DFT results

r2SCAN gives TiZnGa2 (P4/mmm) a phonon-limited basal-plane resistivity at room temperature of 8.079 μΩ-cm, a c-axis resistivity due to electron-phonon scattering at room temperature of 7.271 μΩ-cm, an electron-phonon coupling strength λ of 0.180 and an electronic mean free path ℓ at room temperature of 18.94 nm.
r2SCAN predicts that Sr2PtAgN (P4/mmm) has a phonon-limited basal-plane resistivity at room temperature of 19.85 μΩ-cm, a c-axis resistivity due to electron-phonon scattering at room temperature of 6.172 μΩ-cm, an electron-phonon coupling strength λ of 0.160 and an electronic mean free path ℓ at room temperature of 17.73 nm.
PBEsol gives SrAg2Ge2 (I4/mmm) a phonon-limited basal-plane resistivity at room temperature of 15.38 μΩ-cm, a c-axis resistivity due to electron-phonon scattering at room temperature of 8.163 μΩ-cm, an electron-phonon coupling strength λ of 0.319 and an electronic mean free path ℓ at room temperature of 12.71 nm.
r2SCAN predicts that IrNi (P4/mmm) has a phonon-limited basal-plane resistivity at room temperature of 7.522 μΩ-cm, a c-axis resistivity due to electron-phonon scattering at room temperature of 8.717 μΩ-cm, an electron-phonon coupling strength λ of 0.373 and an electronic mean free path ℓ at room temperature of 6.880 nm.
r2SCAN predicts that Zr4SnC2Sb (P-6m2) has a phonon-limited basal-plane resistivity at room temperature of 22.73 μΩ-cm, a c-axis resistivity due to electron-phonon scattering at room temperature of 70.31 μΩ-cm, an electron-phonon coupling strength λ of 0.574 and an electronic mean free path ℓ at room temperature of 5.218 nm.
r2SCAN predicts that Lu3Zr2N4 (P-3m1) has a phonon-limited basal-plane resistivity at room temperature of 50.25 μΩ-cm, a c-axis resistivity due to electron-phonon scattering at room temperature of 94.37 μΩ-cm, an electron-phonon coupling strength λ of 0.513 and an electronic mean free path ℓ at room temperature of 3.677 nm.
r2SCAN gives ZrVW (P4/nmm) (on the lattice of TiVW) a phonon-limited basal-plane resistivity at room temperature of 29.34 μΩ-cm, a c-axis resistivity due to electron-phonon scattering at room temperature of 60.30 μΩ-cm, an electron-phonon coupling strength λ of 1.179 and an electronic mean free path ℓ at room temperature of 2.369 nm.
r2SCAN gives Ti2PtPdGa2 (P-6m2) a phonon-limited basal-plane resistivity at room temperature of 45.55 μΩ-cm, a c-axis resistivity due to electron-phonon scattering at room temperature of 15.16 μΩ-cm, an electron-phonon coupling strength λ of 0.552 and an electronic mean free path ℓ at room temperature of 3.938 nm.
r2SCAN gives Sc3CoAl3Ga2 (P-62m) a phonon-limited basal-plane resistivity at room temperature of 32.30 μΩ-cm, a c-axis resistivity due to electron-phonon scattering at room temperature of 23.95 μΩ-cm, an electron-phonon coupling strength λ of 0.247 and an electronic mean free path ℓ at room temperature of 8.813 nm.
r2SCAN predicts that ZrPd6In (P4/mmm) has a phonon-limited basal-plane resistivity at room temperature of 7.098 μΩ-cm, a c-axis resistivity due to electron-phonon scattering at room temperature of 11.89 μΩ-cm, an electron-phonon coupling strength λ of 0.083 and an electronic mean free path ℓ at room temperature of 35.88 nm.
r2SCAN predicts that BaPd2P4 (I4/mmm) (on the lattice of BaNi2P4) has a phonon-limited basal-plane resistivity at room temperature of 28.11 μΩ-cm, a c-axis resistivity due to electron-phonon scattering at room temperature of 48.50 μΩ-cm, an electron-phonon coupling strength λ of 0.382 and an electronic mean free path ℓ at room temperature of 8.031 nm.
r2SCAN gives Nb4SiC2P (P-6m2) a phonon-limited basal-plane resistivity at room temperature of 26.21 μΩ-cm, a c-axis resistivity due to electron-phonon scattering at room temperature of 21.35 μΩ-cm, an electron-phonon coupling strength λ of 0.429 and an electronic mean free path ℓ at room temperature of 7.265 nm.
r2SCAN predicts that Ga2Al2N3P (P3m1) (remark: doubtful) has a phonon-limited basal-plane resistivity at room temperature of 33.64 μΩ-cm, a c-axis resistivity due to electron-phonon scattering at room temperature of 38.07 μΩ-cm, an electron-phonon coupling strength λ of 0.142 and an electronic mean free path ℓ at room temperature of 50.64 nm.
r2SCAN gives Nb2Au (P4/nmm) a phonon-limited basal-plane resistivity at room temperature of 28.96 μΩ-cm, a c-axis resistivity due to electron-phonon scattering at room temperature of 28.33 μΩ-cm, an electron-phonon coupling strength λ of 0.604 and an electronic mean free path ℓ at room temperature of 5.378 nm.
Measurements on PtNiSi (P-62m) find a resistivity of 273 μΩ cm (polycrystal, 300 K, four-probe). r2SCAN predicts that PtNiSi (P3m1) has a phonon-limited basal-plane resistivity at room temperature of 10.13 μΩ-cm, a c-axis resistivity due to electron-phonon scattering at room temperature of 11.57 μΩ-cm, an electron-phonon coupling strength λ of 0.240 and an electronic mean free path ℓ at room temperature of 12.52 nm.
PBEsol predicts that W2TaAl (P42/mmc) has a phonon-limited basal-plane resistivity at room temperature of 60.70 μΩ-cm, a c-axis resistivity due to electron-phonon scattering at room temperature of 42.29 μΩ-cm, an electron-phonon coupling strength λ of 0.379 and an electronic mean free path ℓ at room temperature of 5.985 nm.